Computed values

crystal; symmetry; case; theory; remark; result; expt.
In2PSb; P-4m2; neutral In-on-Sb antisite, 32-atom cell; DFT (LDA); -; computed energy gap between occupied and unoccupied states 0.000 eV; -
orthorhombic tantala; Cmmm; O-site N (site 3 of 3), doped with 10% nitrogen and biaxially strained by +0.8% in the (001) plane; DFT-r2SCAN; -; "M_tot per cell 1 μB; maximum spin magnetic moment on a single atom 0.571 μB"; -
orthorhombic Na4ZnCdS4; I222; (001)-oriented surface, 5.4-Å-thick slab; DFT-r2SCAN; -; specific surface energy 0.34 J/m^2; -
rhombohedral CdCuSe2; R3m; (11-20)-oriented surface, 4.0-Å-thick slab; DFT-PBEsol; -; specific surface energy 0.34 J/m^2; -
rhombohedral Si3C; R-3m; neutral Si monovacancy (next to 3 C), Si-rich case, periodic cell with 32 atoms; DFT (LDA); -; formation enthalpy 3.96 eV; -
CdZn3O4; P3m1; neutral O vacancy (site 1 of 4), 32-atom cell; DFT-PBE; -; "computed widest DOS gap near the Fermi level E_F 0.457 eV; computed energy gap between occupied and unoccupied states 0.457 eV"; CdZn3O4 (alloy, P63mc): band gap 2.46 eV (film, near-band-edge luminescence)
rhombohedral indium(III) oxide; -; (0001)-oriented surface, 14.5-Å-thick slab; DFT-PBEsol; -; ionization potential (IP) 6.39 eV; In2O3 (Ia-3): ionisation energy 8.15 eV
Mg2AsI; R3m; (11-20) surface, 4.5 Å film; PBE+D3; -; computed band gap 2.07 eV; -
1T-SnSSe; -; free-standing 2D crystal, 3-layer; DFT-HSE06; doubtful; ionization potential (IP) 6.18 eV; -
trigonal CoAgCu2Al6; P3m1; (11-20)-oriented surface, 4.1-Å-thick slab; PET-OMat-S (machine-learned potential); -; specific surface energy 1.14 J/m^2; -
PbO; Pmn21; sheet, 2 layers; vdW-DF2; -; cleavage energy 0.27 J/m^2; -
orthorhombic sodium iron trifluoride; Cmcm; (110)-oriented surface, 12.1-Å-thick slab; DFT-PBE; -; "average nearest-neighbour interatomic distance 2.073 Å; slab thickness between the outermost nuclei 11.12 Å; minimum distance between any two atoms 1.901 Å"; -
trigonal TaNbN2; P-3m1; -; PET-OMAD-S (machine-learned potential); -; "Voigt–Reuss–Hill shear modulus 192.2 GPa; Hill-averaged Young's modulus 476.4 GPa; elastic stiffness coefficient c11 507.2 GPa; elastic stiffness coefficient c12 190.6 GPa; elastic stiffness coefficient c13 164.7 GPa; elastic stiffness coefficient c33 711.3 GPa"; -
MoNbS4; P-6m2; neutral S vacancy (next to 3 Nb), 24-atom cell, from the pure elements; DFT-r2SCAN; doubtful: it includes the strain energy of another functional's geometry; formation enthalpy 2.35 eV; -
tetragonal CeMn2Ge2; I4/mmm; (100)-oriented surface, 7.9-Å-thick slab; DFT-PBEsol; doubtful; specific surface energy 1.84 J/m^2; -
clausthalite (lead selenide); -; neutral Pb monovacancy, Pb-rich case, periodic cell with 32 atoms; MACE-MPA-0 (machine-learned potential); -; formation enthalpy 1.88 eV; -
monoclinic Pd6BiSb3Se4; Cm; -; DFT-r2SCAN; doubtful: it includes the strain energy of another functional's geometry; energy relative to the composition-weighted average of Pd3Bi2Se2 and Pd3Sb2Se2 in their C2/m forms -9.925 meV per atom; -
cubic titanium orthosilicate; F-43m; -; DFT-r2SCAN; doubtful: the cell's symmetry or starting geometry may have kept it from a lower structure; mean high-frequency relative permittivity 2.460; -
MgBe3O4; Cm; neutral Mg-on-Be antisite (site 3 of 3), 32-atom cell; DFT-PBE; -; "average outward relaxation of the first-neighbor shell around the defect 0.181 Å; maximum host-atom displacement 0.217 Å"; -
tetragonal KIn2Ga2; I4/mmm; (100)-oriented surface, 11.5-Å-thick slab; DFT (LDA); doubtful; near-Fermi-level density of states (DOS, window half-width ≈ 0.2 eV) 0.444 states/eV per atom; -
Co2NiRuSi8; I4/mmm; -; PET-OMat-S (machine-learned potential); -; B_0 159 GPa; -
rhombohedral Al2PAs; R3m; (11-20)-oriented surface, 17.7-Å-thick slab; HSE06@PBE; -; computed lowest direct bandgap 2.143 eV; -
tetragonal LiMg6MnO8; P4/mmm; neutral O monovacancy (next to 4 Mg and 2 Mn), 32 atoms/cell; DFT-PBE; -; "near-Fermi-level density of states (DOS, window half-width ≈ 0.4 eV) 0.032 states/eV per atom; spin polarization around the Fermi energy 62.74 %; M_tot per cell 8 μB; maximum spin magnetic moment on a single atom 4.011 μB"; -
Ta3NbO10; Cm; F substituting for O (site 7 of 8), 1 in 20; DFT-PBE; -; "computed widest DOS gap near the Fermi level E_F 2.108 eV; computed energy gap between occupied and unoccupied states 0.000 eV"; -
monoclinic Mo4GaSe4S4; Cm; -; DFT-PBE; doubtful; "near-Fermi-level density of states (DOS, window half-width ≈ 0.4 eV) 0.333 states/eV per atom; spin polarization around the Fermi energy -14.20 %"; -
orthorhombic MoSeTe; Pnma; -; r²SCAN+D3(BJ)-ATM; -; V/N 23.6 A^3/atom; -
cassiterite (tin dioxide); -; -; DFT-PBEsol; -; enthalpy of formation -1.78 eV per atom; formation enthalpy -581 kJ/mol (cassiterite, 298 K)
monoclinic WMoS4; Cm; free-standing 2D crystal, 2-layer; HSE06@PBE; doubtful; electron affinity χ 3.79 eV; -
Y2Se3; -; sheet; DFT-PBE; -; electron affinity χ 4.56 eV; -
HfO2; P42/nmc; (100) surface, 5.3 Å film; DFT-PBEsol; -; specific surface energy 1.91 J/m^2; -
orthorhombic Zn2Al3; Immm; (010)-oriented surface, 14.2-Å-thick slab; DFT-PBEsol; -; near-Fermi-level density of states (DOS, window half-width ≈ 0.2 eV) 0.347 states/eV per atom; -
NiAl6; R-3m; -; EAM (force field); -; V/N 15.2 A^3/atom; -